Crystal, Symmetry, System, Theory, Remark, Highest zone-center phonon [cm⁻¹], experiment
NbMo3C2N2, P-3m1, -, MACE-MPA-0 (machine-learned potential), without LO-TO splitting, 554, -
CoSi2, I4/mcm, at 3 GPa, GGA-PBEsol, without LO-TO splitting, 448, -
Al3P5Sb2, "I-4m2, #119", pressure: 3 GPa, PET-OMat-S (machine-learned potential), without LO-TO splitting, 461, -
CdHg3Te4, R3m, -, PET-MAD-S 1.6 (machine-learned potential), without LO-TO splitting, 146, -
Mg3ScY2, "P4/mmm, #123", -, GGA-PBEsol, without LO-TO splitting, 244, -
vacancy-ordered double perovskite rubidium hexachlorostannate, "Fm-3m, #225", -, r²SCAN, without LO-TO splitting, 308, "highest zone-centre phonon 318 cm⁻¹ (at room temperature, by Raman spectroscopy, on small crystals)"
SrBi2HfO6, R3, -, HISS, without LO-TO splitting, 668, -
bismuth oxyselenide (Bi2O2Se), "I4/mmm, #139", pressure: 7.5 GPa, GGA-PBEsol, without LO-TO splitting, 470, -
InIrRuTi, "F-43m, #216", -, GGA-PBEsol, without LO-TO splitting, 218, -
fluorine (F), "R-3m, #166", pressure: 4 GPa, r2SCAN+D3(BJ), without LO-TO splitting, 1035, -
Al4InSb5, "I-4m2, #119", "(001) biaxial strain, ε = -0.8%", GGA-PBEsol, without LO-TO splitting, 332, -
ruthenium sesquisilicide (Ru2Si3), "P63/mmc, #194", -, HSE, without LO-TO splitting, 401, -
SrPdAuSi2, I-4m2, +2.4% uniaxial strain along [110], GGA-PBEsol, without LO-TO splitting, 355, -
L11 CuPt, "R-3m, #166", pressure: 3 GPa, r²SCAN, without LO-TO splitting, 247, -
Ba2LaO6Sb, "R-3, #148", -, GGA-PBEsol, without LO-TO splitting, 700, -
Ag2BaInSn, "I-4m2, #119", -, HSE, without LO-TO splitting, 127, -